Calculated properties

| Crystal | Space group | Case | Functional | Remark | Result | lab value |
|---|---|---|---|---|---|---|
| orthorhombic NiCo2Ca2Ge2 | Pmma, no. 51 | - | PBE | - | lattice constant a 9.078 Å; lattice constant b 3.942 Å; lattice constant c 7.099 Å | - |
| cubic NiPtFe6 | Fm-3m, no. 225 | - | PBEsol | - | lattice constant a 7.229 Å; density 10.35 g/cm³; mean distance to the nearest neighbour 2.556 Å; shortest distance from Ni to its first shell of neighbours 2.556 Å; longest distance from Ni to its first shell of neighbours 2.556 Å | - |
| monoclinic SbTeSe3 | P21/m, no. 11 | P = 1.5 GPa | r2SCAN | doubtful: the cell's symmetry or starting geometry may have kept it from a lower structure | lattice constant a 6.278 Å; lattice constant b 4.236 Å; lattice constant c 11.01 Å; density 5.566 g/cm³; mean distance to the nearest neighbour 2.632 Å; shortest distance from Se to its first shell of neighbours 2.445 Å | - |
| orthorhombic In2Ir | Fddd, no. 70 | - | r2SCAN | - | lattice constant a 5.360 Å; lattice constant b 9.895 Å; lattice constant c 18.07 Å; density 11.69 g/cm³; mean distance to the nearest neighbour 2.736 Å; shortest distance from In to its first shell of neighbours 2.703 Å | - |
| α-ruthenium(III) iodide | R-3, no. 148 | - | r²SCAN+rVV10 | - | lattice constant a 6.845 Å; lattice constant c 18.87 Å; density 6.268 g/cm³; mean distance to the nearest neighbour 2.667 Å | a = 6.791, c = 19.026 Å (single crystal, 300 K, single-crystal X-ray diffraction); RuI3 (hexagonal, P63/mcm): density 6 g/cm³ (298 K) |
| cubic In7Cd | Fm-3m, no. 225 | - | r2SCAN | - | lattice constant a 9.382 Å; density 7.369 g/cm³; mean distance to the nearest neighbour 3.317 Å | - |
| TiAlO3 | R-3 | +0.5% biaxial strain in the (0001) plane | r2SCAN | - | lattice constant a 4.922 Å; lattice constant c 13.72 Å; density 4.251 g/cm³; mean distance to the nearest neighbour 1.891 Å; shortest distance from Al to its first shell of neighbours 1.859 Å; longest distance from Al to its first shell of neighbours 1.981 Å | - |
| cubic InSc3O | Pm-3m, no. 221 | under uniaxial strain of +0.5% in the [111] direction | r2SCAN | - | lattice constant a 4.447 Å; density 5.015 g/cm³; mean distance to the nearest neighbour 2.407 Å; shortest distance from O to its first shell of neighbours 2.224 Å; longest distance from O to its first shell of neighbours 2.224 Å; mean transverse strain -0.111 % | - |